CoPtCu (space group P3m1) by LAK -> magnetic moment 0.76 μ_B/atom
monoclinic CdMnSeTe (space group Cm, no. 8), (001)-plane biaxial strain: -0.5% by GGA-PBEsol -> magnetic moment 1.25 μ_B/atom
hexagonal Ru2Co3Al5 (space group P-6m2, no. 187) by GGA-PBEsol -> magnetic moment 0.17 μ_B/atom
tetragonal Sr2RuSnO6 (space group I4/m, no. 87) by GGA-PBE -> magnetic moment 0.20 μ_B/atom
hexagonal MnFeAs (space group P-62m, no. 189) by GGA-PBE -> magnetic moment 1.48 μ_B/atom
FeSi-type manganese monosilicide, +1% [110] uniaxial strain by GGA-PBE -> magnetic moment 0.49 μ_B/atom; vs measured: unstrained MnSi (cubic B20, P213): saturation moment per atom 0.2 μB (single crystal, SQUID magnetometry)
NiCoAl5 (space group R3m) by AM05 -> magnetic moment 0.07 μ_B/atom
cubic cobalt (space group Im-3m, no. 229) by PW91 -> magnetic moment 1.70 μ_B/atom; vs measured: saturation moment per atom 1.41 μB (bcc)
monoclinic LiNiP2O7 (space group C2, no. 5), (100)-plane biaxial strain: -0.8% by HSEsol -> magnetic moment 0.09 μ_B/atom
rhombohedral BFO, (0001)-plane biaxial strain: +2.25% by HSE -> magnetic moment 0.00 μ_B/atom; vs measured: BiFeO3 (perovskite): saturation moment per atom 0.01 μB (in a saturating field, 5 K, weak ferromagnetism of canted antiferromagnet, epitaxial film, SQUID magnetometry)
cubic Mo4InSe8 (space group F-43m, no. 216), uniaxially strained by +3% along [110], zero transverse strain by GGA-PBE (remark: doubtful: the cells may differ in a second way, such as a distortion that only some of them made, so their differences needn't come from the stated change) -> magnetic moment 0.07 μ_B/atom
monoclinic LiCo3O6 (space group C2/m, no. 12), (001)-plane biaxial strain: +2% by GGA-PBEsol -> magnetic moment 0.20 μ_B/atom
rhombohedral MnFeCo3Ni3 (space group R-3m, no. 166), (0001)-plane biaxial strain: +1.6% by r²SCAN -> magnetic moment 1.70 μ_B/atom
rhombohedral LaYCr2O6 (space group R3, no. 146) by GGA-PBE -> magnetic moment 0.00 μ_B/atom
Mn2PI (space group Cm), -2% uniaxial strain along [100] by GGA-PBE -> magnetic moment 0.00 μ_B/atom
monoclinic CdMnSe2 (space group Cm, no. 8), +0.75% [001] uniaxial strain by PBE0 -> magnetic moment 0.00 μ_B/atom
orthorhombic Fe3CoNi2 (space group Pmmm, no. 47), at p = 5 GPa by GGA-PBE -> magnetic moment 1.75 μ_B/atom
orthorhombic Sr3NbRu2O9 (space group Cmmm, no. 65), (001)-plane biaxial strain: -2% by revPBE -> magnetic moment 0.21 μ_B/atom
FePdNi2 (space group R3m), -1% uniaxial strain along [0001] by GGA-PBEsol -> magnetic moment 1.05 μ_B/atom
orthorhombic Rb2MnTe2 (space group Ibam, no. 72) by mBJ -> magnetic moment 1.00 μ_B/atom
antiperovskite Mn3GaC, spin-polarized, FM by MS2 -> magnetic moment 0.57 μ_B/atom; vs measured: Mn3GaC (Pm-3m): saturation moment per atom 0.6622 μB (powder, in a saturating field, 4.2 K, high-field magnetisation)
trigonal CoCu (space group P3m1, no. 156), with the lattice vectors of CoAl by GGA-PBE -> magnetic moment 0.88 μ_B/atom
orthorhombic Fe4Co3Ni (space group Cmmm, no. 65), (001)-plane biaxial strain: -1.5% by LDA -> magnetic moment 2.00 μ_B/atom
L11 NiCu (space group R-3m, no. 166), -1.5% [0001] uniaxial strain by GGA-PBEsol -> magnetic moment 0.02 μ_B/atom